DFT results

We ran hybrid DFT (HSE06) on PtSrO3 (R-3) and found that its calculated band-gap energy is 3.07 eV.

When the (100) surface of Pd4Au2Cu5 (C2/m) (12.8 Å film) is calculated with DFT (r2SCAN), the mean NN distance is 2.588 Å, the film thickness t from the outermost nuclear positions is 11.80 Å and the minimum distance between any two atoms is 2.444 Å.

When the (1 1 0) facet of GaInAsSb (P2221) (8.6 Å thick layer) is calculated with HSE12+SOC, the conduction band minimum below the vacuum level is 3.54 eV.

When Sn4AuCo2 (R-3m) is calculated with DFT (r2SCAN), the lattice constant a is 4.159 Å and the length of lattice vector c is 27.07 Å.

When the (001) surface of BaLa2SnO6 (P21/c) (13.1 Å film) is calculated with HISS, the conduction band minimum below the vacuum level is 0.78 eV.

We ran DFT (r2SCAN) on ruthenium replacing cobalt in Ga6CoBa (P4/mmm) (1 in every 4 substituted) and found that its mean density of states in a window of roughly ±0.4 eV centred on EF is 0.479 states/eV per atom.

We ran rev-vdW-DF2 on MgAu3Cu (C2/c) and found that its mean density of states in a window of roughly ±0.4 eV centred on EF is 0.294 states/eV per atom.

When manganese replacing molybdenum in Rh4Mo (C2/m) (1 in every 6 substituted) is calculated with DFT (PBEsol), the mean density of states in a window of roughly ±0.4 eV centred on EF is 1.110 states/eV per atom, the spin polarization near EF is 0.76 %, the total spin magnetic moment of the cell is 3.101 μ_B and the highest spin magnetic moment among all atomic sites is 3.073 μ_B.

When a (110) thin film of Cu2RhHf3 (approx. thickness: 9 Å, orientation: {110} (parent cubic basis)) is calculated with hybrid DFT (HSE06), the mean density of states in a window of roughly ±0.2 eV centred on EF is 0.659 states/eV per atom.

We ran DFT (r2SCAN) on a neutral Al vacancy (site 5 of 6) in Al6P2As3Sb (P3m1) (48-atom cell) (remark: doubtful: the moment doesn't fit the electron count, so bands are partly filled on this k-mesh) and found that its total spin magnetic moment of the cell is 1.222 μ_B and its highest spin magnetic moment among all atomic sites is 0.373 μ_B.

We ran DFT (r2SCAN) on Zn3Se2Te (C222) and found that its lattice constant a is 5.826 Å, its cell length b is 17.43 Å and its length of lattice vector c is 5.814 Å.

We ran hybrid DFT (HSE06) on ZrIn2Se3 (P21/m) (remark: doubtful: it includes the strain energy of another functional's geometry) and found that its formation energy per atom is -0.94 eV/atom.

We ran DFT (LDA) on the (1 1 0) facet of Cu4As (I4/m) (4.1 Å thick layer) and found that its electron work function is 4.65 eV.

We ran DFT (PBEsol) on the (1 0 1) facet of Cs2TeCl4Br2 (I4/mmm) (12.2 Å thick layer) and found that its conduction band minimum below the vacuum level is 3.60 eV.

We ran vdW-DF3-opt1 on the neutral indium vacancy in InAu4Sc2Mg (R-3m) (32-atom simulation cell) and found that its mean density of states in a window of roughly ±0.4 eV centred on EF is 0.517 states/eV per atom.

We ran MACE-MPA-0 (machine-learned potential) on silver replacing cadmium (next to 4 S) in Cd3Mg2S4Te (I-4m2) (1 in every 15 substituted) and found that its substitutional energy is 1.18 eV.

We ran MACE-MPA-0 (machine-learned potential) on In3Au2SbP4 (Cm) and found that its formation energy per atom is 0.09 eV/atom.

When a sheet of Sb4S3Se3 (Pmc21) (2 layers) is calculated with DFT (LDA), the calculated direct band gap is 0.947 eV. Experimentally, Sb4S3Se3 (alloy, Pnma) has a band gap of 1.33 eV (nanostructure, optical absorption).

We ran DFT (r2SCAN) on Ba8SbAs3H4 (I4mm) and found that its hole effective mass mh* harmonically averaged over directions is 0.431 m_e and its E_mix (ref. Ba2SbH and Ba2AsH, both P4/nmm) is 6.396 meV/atom.

When Nb substituting for Hf (site 1 of 3) in ScHf5C6 (C2/m) (1 in 20) is calculated with hybrid DFT (HSE06), the mean density of states in a window of roughly ±0.4 eV centred on EF is 0.170 states/eV per atom.

We ran SevenNet-l3i5 (machine-learned potential) on HgZnCd6S6Te2 (P1) and found that its cell volume per atom is 27.9 Å^3/atom.

We ran hybrid DFT (HSE06) on the neutral niobium vacancy (site 1 of 2) in TiNb2HfO8 (Pm) (24-atom simulation cell, with respect to the elemental phases) (remark: doubtful: it includes the strain energy of another functional's geometry) and found that its formation energy E_f is 6.66 eV.

When a 2D form of V2MgCl6 (C2/m) (layer count 2) is calculated with SCAN+rVV10 (remark: not the ground state), the highest spin magnetic moment among all atomic sites is 2.656 μ_B.

When WTa2TiN4 (P3m1) is calculated with r2SCAN+SOC, the mean density of states in a window of roughly ±0.4 eV centred on EF is 0.239 states/eV per atom.

We ran r2SCAN+rVV10 on a 2D form of Nb2CSSe (P3m1) (1-layer slab) and found that its calculated band-gap energy is 0.00 eV.

When the (1 1 0) facet of AlPdCoSc (F-43m) (6.5 Å thick layer) is calculated with PBEsol+DMFT, the largest persistent d-electron local moment in the paramagnet is 0.417 μ_B, the largest instantaneous d-electron local moment is 1.472 μ_B and the mass enhancement m*/m is 1.311.

When the (0 0 1) facet of Ni2Pt2W (C2/m) (8.6 Å thick layer) is calculated with optB88-vdW, the mean density of states in a window of roughly ±0.2 eV centred on EF is 1.149 states/eV per atom.

When the (010) surface of TiTaNi2Si2 (Amm2) (5.9 Å film) is calculated with DFT (LDA), the electron work function is 4.76 eV.

We ran PBEsol+D3 on the (1 0 0) facet of GaIn4P4As (I-4m2) (4.1 Å thick layer) and found that its calculated band-gap energy is 1.33 eV.

When MoTaS3Se (Cm) is calculated with DFT (r2SCAN), the mean density of states in a window of roughly ±0.4 eV centred on EF is 0.475 states/eV per atom.

We ran r2SCAN+SOC on CuPt2 (Pnma) and found that its mean density of states in a window of roughly ±0.4 eV centred on EF is 0.810 states/eV per atom.

When a neutral Pt-on-Rh antisite in Ru2RhPt (P4mm) (32-atom cell) is calculated with SG4, the mean density of states in a window of roughly ±0.4 eV centred on EF is 1.068 states/eV per atom.